Compound  Space group  Case  Theory  Remark  Computed smallest direct gap [eV]  observed
SnO2  P63mc  -  r2SCAN+D3(BJ)  doubtful  2.389  SnO2 (P42/mnm): band gap = 3.6 eV (n-type)
aluminum antimonide (AlSb)  -  -1.5% (001) biaxial strain  PBE+D3  -  1.513  unstrained AlSb (zincblende, F-43m): smallest direct gap = 2.22 eV (298 K, electroreflectance)
Ga3NO3  R-3m, #166  ε = +2% along [11-20], all other strain components zero  HSE06@PBE  -  2.834  -
BeCd2ZnSe4  Pm  +1.5% biaxial strain in the (100) plane  PBE0@PBE  -  2.540  -
BeO  P42/mnm  +2% biaxial strain in the (001) plane, other dimensions held  HSE06@PBE  -  8.713  unstrained BeO (wurtzite, P63mc): band gap = 10.6 eV
CsCl-type TlBr  Pm-3m  -  hybrid DFT (HSE06)  -  2.721  smallest direct gap = 3.05 eV (optical)
CsGeClI2  Pmmm, #47  lattice fixed to that of CsSnClI2  PBEsol0  -  3.549  -
TiHfS4  P3m1  -  PBE+D3(BJ)  -  0.478  -
ordered Mg0.5Zn0.5O  P-6m2, #187  uniaxially strained by +1.6% along [0001]  HSE06@PBE  -  3.801  Mg0.5Zn0.5O (alloy, P63mc): band gap = 4.5 eV (film)
ordered WSe1.5Te0.5  -  two-dimensional crystal, uniaxial strain of +2.25% in the sheet plane, transverse to the shortest primitive vector, no Poisson relaxation  PBE0@PBE  -  2.380  -
w-boron nitride  -  uniaxially strained by +1% along [11-20]  GW (G₀W₀@PBE)  -  10.11  BN (hexagonal layered, P63/mmc): smallest direct gap = 6.36 eV (film, 300 K, photocurrent excitation spectroscopy)
ordered Ge0.1Si0.9  R3m, #160  uniaxially strained by +1.6% along [0001]  DFT-PBEsol  -  1.432  -